DFT results

Pb2Sn2TeSSe2 (space group P4/mmm), +0.75% isotropic strain within the (100) plane; DFT (LDA); volume 27.3 Å³ per atom
V6OsGe (space group Pm-3); AM05; volume 13.1 Å³ per atom
In8WSSe6 (space group P3m1); r2SCAN+rVV10; volume 28.0 Å³ per atom
Sr2PbMgNb2O9 (space group P-3m1), external pressure of 20 GPa; DFT (PBE); volume 11.8 Å³ per atom
Ga4Cl7 (space group R-3m); DFT (PBEsol); volume 25.8 Å³ per atom
GaAlAsSb (space group P3m1), +1% uniaxial strain along [1-100]; DFT (r2SCAN); volume 26.0 Å³ per atom
bcc La; rSCAN; volume 38.4 Å³ per atom; vs experiment: La (Fm-3m): volume = 37.30 Å³/atom (diffraction)
LuGe2 (space group Cmmm); SevenNet-l3i5 (machine-learned potential) (remark: doubtful: it relaxed to a cell whose proportions differ from the given one's by over 8%); volume 20.3 Å³ per atom
rock-salt InP (space group Fm-3m); DFT (PBE); volume 21.2 Å³ per atom; vs experiment: InP (F-43m): volume = 25.27 Å³/atom (diffraction)
In2GaAlO6 (space group Cm), +2% biaxial strain in the (001) plane; MACE-MPA-0 (machine-learned potential); volume 12.6 Å³ per atom
NbSSe (space group P-6m2), P-6m2 order with 35% unlike pairs; GFN1-xTB (tight binding); volume 16.2 Å³ per atom
TiTaRu2 (space group Fm-3m); DFT (PBEsol); volume 14.8 Å³ per atom
YCd3 (space group Fm-3m); SevenNet-0 (machine-learned potential); volume 23.3 Å³ per atom; vs experiment: volume = 25.45 Å³/atom (diffraction)
NaBi (space group P4/mmm); DFT (r2SCAN); volume 28.3 Å³ per atom
In4As3P (space group P-43m); MACE-MPA-0 (machine-learned potential); volume 28.9 Å³ per atom
InAlSb2 (space group R3m); PET-OMat-S (machine-learned potential); volume 33.3 Å³ per atom
3C-SiC (space group F-43m), -0.5% biaxial strain in the (111) plane; PET-OMat-S (machine-learned potential); volume 10.4 Å³ per atom; vs experiment: unstrained SiC (F-43m): volume = 10.35 Å³/atom (diffraction)
BaSb2O6 (space group P-31m); DFT (LDA); volume 15.6 Å³ per atom; vs experiment: volume = 15.59 Å³/atom (294 K, diffraction)
Zr3CN (space group R3c), +3% biaxial strain in the (0001) plane; DFT (PBEsol); volume 15.2 Å³ per atom
HfZr3C4 (space group C2/m), -3% isotropic strain within the (010) plane; DFT (PBE); volume 12.4 Å³ per atom
LuCo3P2 (space group P6/mmm); DFT (PBE); volume 12.9 Å³ per atom
ZrS3 (space group P21/m); PBE+D3(BJ); volume 20.2 Å³ per atom
CeNi5 (space group P6/mmm), at 12 GPa, started as P6/mmm; DFT (PBEsol); volume 12.4 Å³ per atom; vs experiment: CeNi5 (P6/mmm) at ambient pressure: volume = 13.72 Å³/atom (diffraction)
TaN (space group I41md); SevenNet-0+D3(BJ) (machine-learned potential); volume 10.8 Å³ per atom; vs experiment: TaN (P6/mmm): volume = 11.28 Å³/atom (diffraction)
TaNbSiGe (space group Pmm2), external pressure of 3 GPa; DFT (PBEsol); volume 15.8 Å³ per atom
TlAsGe2N4 (space group I-4), external pressure of 4 GPa; DFT (PBEsol); volume 13.3 Å³ per atom
Pb2AlBiO6 (space group Fm-3m), at 6 GPa; DFT (PBEsol); volume 12.3 Å³ per atom
PtCuAsS2 (space group Cmc21), +1.2% uniaxial strain along [010]; PET-MAD-S 1.6 (machine-learned potential); volume 17.7 Å³ per atom; vs experiment: unstrained PtCuAsS2 (Cmc21): volume = 17.45 Å³/atom (diffraction)
HfWO4 (space group Pc); DFT (PBE); volume 11.1 Å³ per atom
Co4HfZrSi4 (space group C2/m), [100] axis strained uniaxially by -3%; DFT (PBEsol); volume 13.0 Å³ per atom
InGa2Sb3 (space group Cmc21); DFT (PBEsol); volume 30.4 Å³ per atom
Ge2SiN4 (space group Cc); DFT (PBE); volume 11.1 Å³ per atom